Q: What does PBE give for YScFe<sub>2</sub>O<sub>6</sub> [P-3m1]?
A: The net moment is 0.85 μB per atom.

Q: What does PBEsol give for B-type gadolinium oxide?
A: The volume is 14.2 Å³ per atom.
In the lab, Gd2O3 (Ia-3) shows a volume of 15.70 Å³/atom (diffraction).

Task: estimate the PBEsol result for NiSi2 [Fm-3m].
Answer: density of states at the Fermi level 0.294 states/eV per atom, mean Fermi velocity 6.642 10⁵ m/s, shear modulus (Hill average) 52.79 GPa, Young's modulus (Hill average) 142.7 GPa, elastic constant C11 200.5 GPa and elastic constant C12 139.7 GPa

Task: estimate the PBE0 result for molybdenum trioxide (MoO<sub>3</sub>) [Cmcm] (at 4 GPa).
Answer: calculated band gap 1.78 eV
In experiments on MoO3 (orthorhombic alpha-MoO3, Pnma) at ambient pressure, the band gap is 3.2 eV.

Q: What does PET-OMAD-S+D3(BJ) (machine-learned potential) give for Ga<sub>2</sub>AlAs<sub>3</sub> [P3m1] (+2.4% biaxial strain in (0001), no Poisson relaxation) (remark: without LO-TO splitting)?
A: The top optical phonon is 355 cm⁻¹.

Task: estimate the PBE result for InGa<sub>3</sub>O<sub>6</sub> [R-3].
Answer: volume 10.8 Å³ per atom

Task: estimate the LDA result for Cd<sub>3</sub>SeTe<sub>2</sub> [P3m1] (remark: without LO-TO splitting).
Answer: top optical phonon 187 cm⁻¹

Task: estimate the PET-OMat-S+D3(BJ) (machine-learned potential) result for cadmium telluride (CdTe) ([110] axis strained uniaxially by +1.2%).
Answer: volume 34.8 Å³ per atom
In the lab, unstrained CdTe (F-43m) shows a volume of 34.01 Å³/atom (diffraction).

Task: estimate the revPBE result for B2 CoFe [Pm-3m].
Answer: volume 11.8 Å³ per atom
In experiments on it, the volume is 11.66 Å³/atom (diffraction).

Q: What does PBEsol give for CaZn2P2 [P-3m1] (+0.75% biaxial strain in the (11-20) plane)?
A: The hole mass (harmonic mean over directions) is 0.217 m_e, the energy relative to the unstrained cell is 0.883 meV/atom and the mean in-plane stress, positive in tension is 1.177 GPa.

Task: estimate the PBEsol result for GePb<sub>4</sub> [R-3m].
Answer: volume 37.3 Å³ per atom

Task: estimate the PBE result for HfZrO4 [I41/a] (+1.6% uniaxial strain along [001]).
Answer: energy relative to the unstrained cell 2.011 meV/atom and uniaxial stress, positive in tension 3.701 GPa